DFT results

ReCuO4 (P6_3) was studied in DFT-r2SCAN, where its magnetic moment equals 0.0 μB/atom.
Within r²SCAN+U+rVV10, MnNiRb2Br6 (P4/mbm) is found to have an energy gain of the FM state over the most stable alternative spin configuration of -95 meV per magnetic atom.
Mo2CuCsO8 (P-3m1) was studied in DFT-r2SCAN (remark: the magnetic order is undecided), where its max. atomic moment equals 1.11 μB, its saturation magnetic polarisation J_s equals 0.10 T and its energy gain of the FM state over the most stable alternative spin configuration equals 0.0 meV per magnetic atom.
Within r²SCAN+rVV10, Pd2RbCsF6 (I422) (no spin) is found to have a density of 5.63 g/cm^3, an E_coh of 3.69 eV/atom and a D(E_F) of 0.098 per eV per atom.
Within r²SCAN+U, Mn3O2F2 (I41md) is found to have a max. atomic moment of 4.09 μB, a saturation magnetic polarisation J_s of 0.00 T and an energy gain of the FM state over the most stable alternative spin configuration of -77 meV per magnetic atom.
Within r²SCAN+rVV10, InMn2CuTe4 (I-42m) is found to have a formation energy from the elements of -0.4 eV/atom.
Ca4Ru8B7 (Pm) was studied in DFT-r2SCAN, where its mean atomic volume equals 14 Å3/atom.
Within r²SCAN+rVV10, HgO (Cmcm) is found to have a mean atomic volume of 17 Å3/atom. Experimentally, HgO (Imm2) has a volume of 16.13 Å³/atom (diffraction).
Within DFT-HSE06, Sr3BO3P (P6_3/mmc) is found to have a calculated minimum direct energy gap of 3.16 eV.
KBiO2 (I4/mcm) was studied in r²SCAN+rVV10, where its formation energy from the elements equals -1.2 eV/atom.
PBrCl2 (Pnma) (species: P) was studied in r²SCAN+D4, where its reaction energy for loss of P as a solid equals 0.98 eV per P atom and its first-stage gravimetric phosphorus release capacity equals 3.4 %.
Within PBEsol+DMFT at 600 K, Mn2O3 (C2/m) (double counting: following, kelvin: 600) is found to have a proportion of states on the magnetic ions at that gap's poorer edge of 66 %.
Within DFT-r2SCAN, Be2Os2U (I4/mmm) is found to have a magnetic moment of 0.3 μB/atom.
BaLi4S3 (I-42m) was studied in r²SCANh, where its formation energy from the elements equals -1.4 eV/atom.
Within DFT-r2SCAN, Ni4Sb (I4/m) is found to have a formation energy from the elements of -0.1 eV/atom.
Within DFT-r2SCAN, Ru6Hf2B (Fm-3m) is found to have a formation energy from the elements of -0.4 eV/atom.
Within r²SCAN+rVV10, Bi3GdO4Cl4 (Pmm2) is found to have a calculated band gap E_g of 3.2 eV.
MgGeB2O6 (P-31c) was studied in DFT-r2SCAN, where its formation energy from the elements equals -2.5 eV/atom.
Within a learned potential, which relaxed it where DFT didn't, Pt2ScLa (Cmcm) is found to have a volume of the structure optimised with an ML potential alone of 20.91 Å3/atom, a formation energy (MLIP relaxation, no DFT) of -1.148 eV/atom and an energy above hull after MLIP-only relaxation of 41 meV atom⁻¹.
TaBa3Sb2As3 (P6_3/mcm) was studied in DFT-r2SCAN, where its density equals 6.21 g/cm^3, its decomposition energy ΔE_d (compound minus competing phases) equals 59 meV atom⁻¹, its E_coh equals 4.07 eV/atom and its D(E_F) equals 0.80 per eV per atom.
Cu2CdSiS4 (I-42m) was studied in r²SCAN+rVV10, where its magnetic moment equals 0.0 μB/atom.
Within r²SCAN+U, V3MnO5 (P-1) is found to have a mean atomic volume of 11 Å3/atom.
Within r²SCAN+rVV10, Pb2SrCl6 (P-62m) is found to have a magnetic moment of 0.0 μB/atom.
Within DFT-PBE, Rh3Li (Imm2) is found to have a mean atomic volume of 14 Å3/atom.
Within the Bethe-Salpeter equation (on r²SCAN's bands), vacancy-ordered double perovskite TiCs2Br6 (gap: HSE06) is found to have a S_1 exciton binding energy (BSE) of 1.357 eV, an E(first bright exciton) − E(S_1) of 374 meV, a total oscillator strength per unit volume of the lowest-energy bright exciton of 0.53 per nm³, an oscillator strength of the first bright exciton along its strongest polarization direction of 0.8 per nm³ and a singlet–triplet energy gap ΔE_ST of 151.2 meV.
Within DFT-PBE, Ti2Y2O5S2 (I4/mmm) is found to have a formation energy from the elements of -2.9 eV/atom.
Ca2SrLi2O4 (R-3m) was studied in DFT-r2SCAN, where its formation energy from the elements equals -2.7 eV/atom.
Li3Al2H12B (P2_1/c) was studied in DD-RSH-CAM, where its calculated band gap E_g equals 7.8 eV.
Within LDA against the same mixture, RbCu2Br3 (Cmcm) (compare: mixture) is found to have a ΔE_LDA vs. competing-phase mixture of 9 meV atom⁻¹.
Mo2SrO7 (Fmm2) was studied in DFT-r2SCAN, where its magnetic moment equals 0.0 μB/atom.
CeCo2Zn (Fm-3m) was studied in DFT-PBE, where its mean atomic volume equals 15 Å3/atom.
Within DFT-r2SCAN, PdTa4Si (P4/mcc) (no spin) is found to have an incompressibility of 224 GPa.